First-principles data

crystal, symmetry, system, functional, remark, result, observed
silver aluminum oxide (AgAlO2), "P6_3/mmc, #194", "As_Al, 12.5% As", HSE06, -, computed widest band gap in the vicinity of the Fermi level 1.103 eV; computed electronic gap between occupied and empty levels 1.103 eV, undoped AgAlO2 (Pna21): band gap = 2.95 eV (powder)
Sn2PO4Cl, "Ama2, #40", "As_O (site 3 of 3), 1 in 24", PBEsol, -, computed widest band gap in the vicinity of the Fermi level 1.513 eV; computed electronic gap between occupied and empty levels 0.082 eV, -
SiN2, "Pa-3, #205", "Ru_Si, 25% Ru", HSE12, -, computed widest band gap in the vicinity of the Fermi level 1.892 eV; computed electronic gap between occupied and empty levels 0.829 eV; total spin moment m_s of the cell 1.997 Bohr magnetons; maximum atom-resolved spin moment 1.643 Bohr magnetons, -
ScIn3Ga2N6, P3m1, "neutral N vacancy (site 3 of 6), 36-atom cell", DD-r²SCANH, "doubtful: the moment doesn't fit the electron count, so bands are partly filled on this k-mesh", computed widest band gap in the vicinity of the Fermi level 1.734 eV; computed electronic gap between occupied and empty levels 0.000 eV; total spin moment m_s of the cell 0.556 Bohr magnetons; maximum atom-resolved spin moment 0.060 Bohr magnetons, -
SrBi2O6, "P-31m, #162", "Ti_Bi, 1 in 6", HSE06, -, computed widest band gap in the vicinity of the Fermi level 2.087 eV; computed electronic gap between occupied and empty levels 0.000 eV; total spin moment m_s of the cell 1 Bohr magnetons; maximum atom-resolved spin moment 0.160 Bohr magnetons, undoped SrBi2O6 (P-31m): optical gap = 1.93 eV (diffuse reflectance)
CaB2SiO6, "R-3, #148", "Ga_B, 7.14% Ga", HSE06, -, computed widest band gap in the vicinity of the Fermi level 7.505 eV; computed electronic gap between occupied and empty levels 7.505 eV, -
In2Al3BAs6, "Cm, #8", -, HSE06, -, computed widest band gap in the vicinity of the Fermi level 1.081 eV; computed electronic gap between occupied and empty levels 1.081 eV, -
Ba2LaRuO6, "R-3, #148", "Al_Ru, 1 in 4", HSE06, not the ground state; doubtful: the cell isn't fully relaxed, computed widest band gap in the vicinity of the Fermi level 0.832 eV; total spin moment m_s of the cell 7 Bohr magnetons; maximum atom-resolved spin moment 1.467 Bohr magnetons, -
SrRu2O6, "P-31m, #162", "Mn_Ru, 1 in 6", HSE06, "doubtful: the cells may be in different spin or electronic states, so their differences needn't come from the stated change", computed widest band gap in the vicinity of the Fermi level 1.442 eV, "undoped SrRu2O6 (P-31m): band gap = 0.4 eV (single crystal, 10 K, Ru L3 RIXS)"
In2SSe2, "I4_1md, #109", "Cd_In, 1 in 12", PBEsol, doubtful, computed widest band gap in the vicinity of the Fermi level 1.157 eV, -
Cu2HgSiSe2Te2, "C2, #5", "Cl_Se, 1 in 8", HSE06, -, computed widest band gap in the vicinity of the Fermi level 0.752 eV; computed electronic gap between occupied and empty levels 0.000 eV, -
Sc7GaN8, C2/m, "O substituting for N (site 2 of 4), 1 in 24", r²SCAN+rVV10, -, computed widest band gap in the vicinity of the Fermi level 0.680 eV; computed electronic gap between occupied and empty levels 0.000 eV, -
Mg2Cd3HgTe6, P-4m2, "neutral Cd-on-Te antisite (site 2 of 3), 24-atom cell", M05-2X, -, computed widest band gap in the vicinity of the Fermi level 1.766 eV; computed electronic gap between occupied and empty levels 0.000 eV, -
Ba2VN3, Cmce, "As substituting for N (site 2 of 3), 1 in 12", HSE06, -, computed widest band gap in the vicinity of the Fermi level 2.012 eV; computed electronic gap between occupied and empty levels 2.012 eV, -
Al3B2P4As, "Cm, #8", "Ge_Al (next to 1 As and 3 P), 1 in 21", HSE06, doubtful: the cell isn't fully relaxed, computed widest band gap in the vicinity of the Fermi level 1.190 eV; computed electronic gap between occupied and empty levels 0.000 eV, -
coesite (silicon dioxide), "C2/c, #15", "H_O (site 2 of 5), 1 in 16", r²SCAN+rVV10, -, computed widest band gap in the vicinity of the Fermi level 3.531 eV; computed electronic gap between occupied and empty levels 1.464 eV, undoped SiO2 (phase not stated): band gap = 9.0 eV (300 K)
Ga6Al9As2P10Sb3, "P1, #1", far pair, HSE06, -, computed widest band gap in the vicinity of the Fermi level 1.465 eV; computed electronic gap between occupied and empty levels 1.465 eV, -
Sc2In2Al3N7, "R-3m, #166", "Si_Al (site 1 of 2), 11.1% Si", HSE06, -, computed widest band gap in the vicinity of the Fermi level 2.227 eV; computed electronic gap between occupied and empty levels 0.000 eV, -
MoSTe, "Pnma, #62", -, HSE06+D3(BJ), -, computed widest band gap in the vicinity of the Fermi level 1.075 eV; computed electronic gap between occupied and empty levels 1.075 eV, -
ScInF4, "C2/c, #15", "Tl_In, 1 in 6", r²SCAN-L, -, computed widest band gap in the vicinity of the Fermi level 2.908 eV; computed electronic gap between occupied and empty levels 2.908 eV, -
scheelite-type zirconium germanate, -, "Cu_Ge, 1 in 4", HSE06, -, computed widest band gap in the vicinity of the Fermi level 3.754 eV; computed electronic gap between occupied and empty levels 1.501 eV; total spin moment m_s of the cell 1 Bohr magnetons; maximum atom-resolved spin moment 0.303 Bohr magnetons, -
NaAg2AlF6, "R-3, #148", "neutral H_i, 30-atom cell", HSE06, doubtful, computed widest band gap in the vicinity of the Fermi level 1.598 eV, -
Pb4F7I, "Cmcm, #63", "neutral I_Pb (8-fold site), 24-atom cell", DD-PBE0, doubtful: the cell's symmetry or starting geometry may have kept it from a lower structure, computed widest band gap in the vicinity of the Fermi level 2.049 eV; computed electronic gap between occupied and empty levels 2.017 eV; total spin moment m_s of the cell 3 Bohr magnetons; maximum atom-resolved spin moment 1.618 Bohr magnetons, -
SrLuCuSe3, Cmcm, "Y substituting for Lu, 1 in 6", vdW-DF2, -, computed widest band gap in the vicinity of the Fermi level 1.200 eV; computed electronic gap between occupied and empty levels 1.200 eV, -
silver tantalate (AgTaO3), "R-3c, #167", "Nb_Ta, 1 in 8", TASK, -, computed widest band gap in the vicinity of the Fermi level 2.420 eV; computed electronic gap between occupied and empty levels 2.420 eV, -
Cd4Zn3S4Se3, R3m, "neutral Zn interstitial, 42-atom cell", HISS, doubtful, computed widest band gap in the vicinity of the Fermi level 1.024 eV, -
LiNbO3-type MgTiO3, R3c, "Zn substituting for Mg, 1 in 8", DD-RSH-CAM, -, computed widest band gap in the vicinity of the Fermi level 6.557 eV; computed electronic gap between occupied and empty levels 6.557 eV, "undoped MgTiO3 (geikielite, R-3): band gap = 3.7 eV"
ordered Mg0.125Zn0.875O, "C2, #5", "neutral V_O (site 3 of 4), 32-atom cell", HSE06, -, computed widest band gap in the vicinity of the Fermi level 2.707 eV; computed electronic gap between occupied and empty levels 2.707 eV, -
Zn3Ta2O8, "C2/c, #15", "In_Zn (site 1 of 2), 1 in 6", LDA, -, computed widest band gap in the vicinity of the Fermi level 2.756 eV; computed electronic gap between occupied and empty levels 0.000 eV, "undoped Zn3Ta2O8 (C2/c): band gap = 4.5 eV (powder, UV-Vis diffuse reflectance)"
zinc-blende ZnS, -, -, vdW-DF-C09, -, computed widest band gap in the vicinity of the Fermi level 2.189 eV; computed electronic gap between occupied and empty levels 2.189 eV, "band gap = 3.68 eV (zinc blende, direct, bulk)"
gallium tantalate (GaTaO4), "I4_1md, #109", "neutral Ta_Ga, 48-atom cell", HSE06, -, computed widest band gap in the vicinity of the Fermi level 2.926 eV; computed electronic gap between occupied and empty levels 1.165 eV, "undoped GaTaO4 (P2/c): band gap = 4.61 eV (powder, diffuse reflectance)"
BaLaAlS4, P21/m, "Sc substituting for La, 1 in 4", r2SCAN, -, computed widest band gap in the vicinity of the Fermi level 2.175 eV; computed electronic gap between occupied and empty levels 2.175 eV, -